DFT results

compound & symmetry & system & experiment & theory & remark & result \\
\hline
cubic Ag2O & Pn-3m & - & highest zone-centre phonon = 540 cm⁻¹ (powder, 300 K, far-infrared absorption) & PBEsol & without LO-TO splitting & maximum zone-center phonon frequency (no LO-TO splitting) 566 cm⁻¹ \\
IrPt & C2/m & at 2 GPa & - & PBE & - & d_max from Pt to its first coordination shell 2.804 angstrom; (V − V0)/V0 -0.666 % \\
CuAuSb₂ & P-3m1, #164 & - & - & PET-OMat-S (machine-learned potential) & - & enthalpy of formation 0.0 eV/atom \\
Ta2O5 & Pmmn & -1.5% biaxial strain in the (010) plane, other dimensions held & - & PBEsol & - & reciprocal of the direction-averaged inverse hole effective mass 2.039 m_0 \\
Fe₅Mn & P-3m1, #164 & -0.75% biaxial strain in the (0001) plane & - & PBEsol & - & out-of-plane strain normal to (0001) 0.507 % \\
YLaGeI₂ & R3m, #160 & +3% biaxial strain in the (0001) plane & - & PBE+D3(BJ) & - & atomic volume 35 Å³ per atom \\
AuMnF4 & I4/mcm & - & - & r2SCAN & - & highest spin moment of any atom 4.610 μB \\
Zn₃CuNi₂ & P4/mmm, #123 & +2% biaxial strain in the (110) plane & - & r2SCAN & - & electronic DOS in a window of about ±0.2 eV centered on the Fermi energy 0.335 states/eV per atom \\
rubidium hydride & P6₃/mmc, #194 & - & RbH (Fm-3m): density = 2.59 g/cm³ (298 K) & PBE & - & density 2.172 g/cm3; average distance from each atom to its closest neighbor 2.909 angstrom; lattice constant a 5.039 angstrom; c 6.011 angstrom; average nearest-neighbor distance at the 5-coordinate H site 2.948 angstrom \\
MnCl2 & C2/m & -1.2% biaxial strain in the (001) plane & - & rVV10 & - & atomic volume 22 Å³ per atom \\
Cr₅Te₈ & P-3m1, #164 & at 0.5 GPa & - & PBE & - & electronic DOS in a window of about ±0.4 eV centered on the Fermi energy 0.438 states/eV per atom; degree of spin polarisation around EF 64.61 %; highest spin moment of any atom 3.054 μB \\
alpha-LiAlO2 & R-3m & - & - & rigid-ion Morse (force field) & without LO-TO splitting & maximum zone-center phonon frequency (no LO-TO splitting) 849 cm⁻¹ \\
ordered Ge₀.₂₅Si₀.₇₅ & C2/m, #12 & at 3 GPa & - & r2SCAN & - & lattice constant a 12.74 angstrom; b 3.846 angstrom; c 6.652 angstrom; density 3.245 g/cm3; average distance from each atom to its closest neighbor 2.338 angstrom; minimum first-shell coordination distance d_min of Ge 2.362 angstrom \\
CeLaO₃ & P3m1, #156 & +0.8% biaxial strain in the (0001) plane & - & PBEsol & - & lattice constant a 3.882 angstrom; c 5.943 angstrom; density 7.000 g/cm3; average distance from each atom to its closest neighbor 2.383 angstrom; minimum first-shell coordination distance d_min of La 2.353 angstrom; d_max from La to its first coordination shell 2.664 angstrom \\
SnGe9 & Imm2 & at 4 GPa & Ge0.9Sn0.1 (alloy, Fd-3m): smallest direct gap = 0.53 eV (film, 59 nm, 82 K, photovoltage spectroscopy) & PBE+D3 & - & calculated E_gap 0.0 eV \\
Al₂NP & P3m1, #156 & at 1.5 GPa & - & PET-OMat-S (machine-learned potential) & - & atomic volume 15 Å³ per atom \\